Computed values

DFT-r2SCAN gives rhombohedral Mg₅Sn₃C₂N₁₀ (space group R3̄m) a static εr of 16.

DFT-r2SCAN gives SrLa2O4 (space group Pnma) a static εr of 29.

DFT-r2SCAN predicts that monoclinic ZrScLaBaO₆ (space group Pc) has a static εr of 32.

r²SCANh predicts that hexagonal Nb₃ScO₆ (space group P6̄2m) has a static εr of 14.

r²SCANh predicts that tetragonal Ti₄HgCa₃O₁₂ (space group P4₂2₁2) has a static εr of 108.

DFT-r2SCAN gives SrHf15O31 (space group P1) a static εr of 18.

r²SCAN+U predicts that monoclinic Mo₃Nb₂O₁₄ (space group P2₁/m) has a static εr of 28.

r²SCANh predicts that hexagonal Ta₇BiO₁₉ (space group P6̄c2) has a static εr of 50.

DFT-r2SCAN gives monoclinic MoMgYLiN₄ (space group Pc) a static εr of 12.

r²SCANh gives orthorhombic La₃SiN₄F (space group Pnma) a static εr of 28.

DFT-r2SCAN predicts that rhombohedral GaBe₃CuO₅ (space group R3m) has a static εr of 9.

r²SCANh predicts that NdTiNbO6 (space group P3) has a static εr of 30. Experimentally, NdTiNbO6 (Pnma) has a static permittivity of 52 (ceramic, at 4.93 GHz).

DFT-r2SCAN predicts that monoclinic TiAl₂ZnN₄ (space group Pc) has a static εr of 11.

r²SCAN+U, with HSE06's ε∞ gives cubic perovskite MnSrO₃ a static εr of 94. Measurements on it find a static permittivity of 110 (5 K, dielectric measurement at 1 MHz).

r²SCANh predicts that ZnWO3F2 (space group C2/m) has a static εr of 13.

DFT-r2SCAN gives Sm2Zr3O9 (space group P-1) a static εr of 33.